Computed values

| formula | space group | observed | theory | V/N [A^3/atom] |
|---|---|---|---|---|
| Hf2TaS2Se4 | Cm | - | PBE+D3(BJ) | 22.2 |
| rhombohedral YLaGeI₂ | R3m, #160 | - | PBE+D3(BJ) | 34.0 |
| trigonal GaAl₅N₆ | P31m, #157 | - | MACE-MPA-0 (machine-learned potential) | 10.8 |
| monoclinic yttrium niobate (YNbO₄) | P2/c, #13 | YNbO4 (C2/c): volume 12.36 Å³/atom (diffraction) | MACE-MPA-0 (machine-learned potential) | 12.7 |